Calculated properties

PET-OMat-S (machine-learned potential) gives CdCoS2Sb2 (space group Pm, #6) (under biaxial strain of -1% in the (001) plane) a mean atomic volume of 20.9 A^3/atom. Measurements on unstrained NSc (Fm-3m) find a volume of 10.94 Å³/atom (diffraction). PET-MAD-S 1.6 (machine-learned potential) predicts that B1 NSc (+1% uniaxial deformation along [001]) has a mean atomic volume of 11.3 A^3/atom. PBE+D3(BJ) predicts that MoS3TeW (space group Imm2, #44) (under biaxial strain of -2.25% in the (010) plane) has a mean atomic volume of 18.5 A^3/atom. DFT (PBEsol) gives Hf2O6Sn (space group P-3m1, #164) (at p = 2.5 GPa) a mean atomic volume of 10.6 A^3/atom. SevenNet-0 (machine-learned potential) gives CrTaO4 (space group Cmcm) a mean atomic volume of 13.3 A^3/atom. r2SCAN meta-GGA gives LuO7Si2Y (space group C2/c, #15) a mean atomic volume of 12.8 A^3/atom. LDA+U gives As2Cu3I2Ta (space group Cmm2, #35) a mean atomic volume of 23.5 A^3/atom. SevenNet-0 (machine-learned potential) predicts that Co4Al3Fe (space group P4/mmm) (P4/mmm order with 50% unlike pairs) has a mean atomic volume of 11.7 A^3/atom.